When the (100) facet of lithium gadolinium oxide LiGdO2 in Pnma (film thickness 11.3 Å) is calculated with DFT (PBEsol), the mean distance to the nearest neighbour is 1.966 Å, the distance between the film's outermost nuclei is 10.07 Å and the shortest distance between two atoms is 1.847 Å.
We ran r2SCAN+rVV10 on molybdenum at the ruthenium position in rutile RuO2 (1 of 8 replaced) and found that its substitution energy is -2.62 eV.
When iodine at the selenium position (site 4 of 4) in ordered Hf0.5Zr0.5SSe in P3m1 (1 of 16 replaced) is calculated with v2-sregTM (remark: doubtful: the moment doesn't fit the electron count, so bands are partly filled on this k-mesh), the net spin moment of the cell is 0.699 μB and the largest spin moment on one atom is 0.052 μB.
We ran DFT (PBEsol) on copper at the cadmium position (site 2 of 2) in Cd2B2O5 in P-1 (1 of 8 replaced) and found that its net spin moment of the cell is 1 μB and its largest spin moment on one atom is 0.643 μB.
When ordered Pt3Al0.25Ga0.75 in P-42m is calculated with MACE-MPA-0 (machine-learned potential), the highest zone-centre vibration of the computed cell is 316.4 cm⁻¹ and the energy of mixing from Pt3Al and Pt3Ga in the I4/mcm structure is 0.454 meV/atom.
We ran DFT (PBEsol) on neutral antisite aluminum on the gallium sublattice in beryllium gallium aluminum telluride BeGaAlTe4 in I-4 (35-atom supercell, referenced to the pure elements) and found that its defect formation energy is -0.25 eV.
We ran DFT (PBEsol) on Mg substituting for Ba in cubic BaZrO3 in Pm-3m (1 in 8) and found that its substitution energy is 2.47 eV.
We ran rVV10 on SnB2O3F2 in P31m and found that its computed band gap is 4.46 eV. As measured, SnB2O3F2 (P31m) has a band gap of 5.1 eV (powder, UV-vis reflectance).
We ran SOGGA11 on vanadium at the tungsten position (next to 3 S and 3 Te) in ordered TaWS3.5Te0.5 in P3m1 (1 of 8 replaced) (remark: doubtful: the cells may differ in a second way, such as a distortion that only some of them made, so their differences needn't come from the stated change) and found that its density of states within about 0.4 eV of the Fermi level is 0.441 states/eV per atom.
We ran DFT (PBEsol) on oxygen at the nitrogen position (site 3 of 3) in hafnium molybdenum nitride Hf2MoN3 in P-6m2 (1 of 24 replaced) and found that its density of states within about 0.4 eV of the Fermi level is 0.512 states/eV per atom.
We ran r2SCAN meta-GGA on the (110) facet of Mg-Zr-Ti compound Mg2Zr2Ti in I4/mmm (film thickness 4.3 Å) and found that its density of states within about 0.2 eV of the Fermi level is 1.169 states/eV per atom.
We ran vdW-DF-C09 on SnHfLi4Na4O8 in P-1 (remark: doubtful) and found that its hole mass (harmonic mean over directions) is 1.436 m_e.